Simulation summary

ThAsS (space group P4/nmm) by HSE06 (remark: doubtful: it includes the strain energy of another functional's geometry) -> ΔH_f -1.7 eV/atom
Pd2Au6Al, (100) thin film, about 14 Å thick (on the ordered crystal's own axes), with Pt for the outermost Au by AM05 -> DOS near E_F (about ±0.2 eV) 0.388 states/eV per atom
iron monosilicide, (110) thin film, about 14 Å thick, with Os for the outermost Fe by HSE06 -> work function φ 4.9 eV
TiSe2O6 (space group P21/c) by MACE-MPA-0 (machine-learned potential) -> mean atomic volume 15 Å3/atom; vs expt.: volume = 13.75 Å³/atom (diffraction)
TaMoIr2Co4 (space group #38), rhenium incorporated on the molybdenum sublattice, 1 in 4 by MACE-MPA-0 (machine-learned potential) -> substitutional energy 0.3 eV
BaCaPb (space group #129), (001) facet, 8.4 Å film by N12-SX -> valence band maximum below the vacuum level 1.9 eV
CsZnBr3 (space group #12), (001) facet, 11.6 Å film by LDA -> surface formation energy 0.1 J/m2
Ba4TeSe3 (space group #229) by LDA -> calculated band gap 0.8 eV
Zr10In3Bi3 (space group #189), neutral nitrogen in an interstitial position, 32-atom cell, from the pure elements by HSE06 (remark: doubtful: it includes the strain energy of another functional's geometry) -> ΔE_f -3.6 eV
Sr2NiCu3Si2 (space group #156) by BEEF-vdW -> DOS near E_F (about ±0.4 eV) 0.420 states/eV per atom
cobalt monoboride (space group #62) by optPBE-vdW -> mean atomic volume 8 Å3/atom; vs expt.: volume = 7.86 Å³/atom (diffraction)
Nb8MoRh7 (space group #107), middle pair by HSE06 (remark: doubtful: it includes the strain energy of another functional's geometry) -> E_int of the pair (< 0 for attraction) -0.302 eV